Calculations on monoclinic Nb3As4 (Cm, no. 8) with r2SCAN+rVV10 yield a formation energy per atom of -0.73 eV atom⁻¹. With r²SCAN, we obtain for RuIrO3 (P2/m) a formation energy per atom of -0.93 eV atom⁻¹. With r2SCAN+U+rVV10, we obtain for TiSbO2 (Pm) a formation energy per atom of -2.25 eV atom⁻¹. With r²SCAN, we obtain for AuRhS2 (R-3m) a formation energy per atom of -0.50 eV atom⁻¹. With r²SCAN, we obtain for triclinic BaCoGaN2 (P1, no. 1) a formation energy per atom of -0.50 eV atom⁻¹. With vdW-DF-cx, we obtain for monoclinic silicon disulfide (SiS2) (P21/c, no. 14) a formation energy per atom of -0.67 eV atom⁻¹. In experiments on SiS2 (Ibam), the formation enthalpy is -250 kJ/mol (298 K, thermochemical tables). With vdW-DF3-opt2, we obtain for monoclinic SbTeSe (C2/m, no. 12) a formation energy per atom of -0.11 eV atom⁻¹. With r²SCAN, we obtain for orthorhombic ZnPdScF7 (P21212, no. 18) a formation energy per atom of -2.88 eV atom⁻¹. With r2SCAN+rVV10, we obtain for AuTaWTe5 (P21/m) a formation energy per atom of -0.17 eV atom⁻¹. Calculations on monoclinic Fr3KPt2BiSb3 (Pm, no. 6) with r2SCAN+rVV10 yield a formation energy per atom of -0.53 eV atom⁻¹. Calculations on monoclinic Ag3SbO3 (C2/m, no. 12) with r2SCAN+rVV10 yield a formation energy per atom of -0.83 eV atom⁻¹. With r²SCAN, we obtain for trigonal Y3MgSn2 (P312, no. 149) a formation energy per atom of -0.65 eV atom⁻¹. With r2SCAN+rVV10, we obtain for Pb2SnO4 (Pbam) a formation energy per atom of -1.58 eV atom⁻¹. Calculations on hexagonal CuTiS2 (P63/mmc, no. 194) with r2SCAN+rVV10 yield a formation energy per atom of -0.98 eV atom⁻¹. Calculations on trigonal ScIn3Se6 (P3m1, no. 156) with r2SCAN+rVV10 yield a formation energy per atom of -0.97 eV atom⁻¹. With r2SCAN+U, we obtain for monoclinic Cs4Cu4MgCoAlF24 (P2/m, no. 10) a formation energy per atom of -2.48 eV atom⁻¹.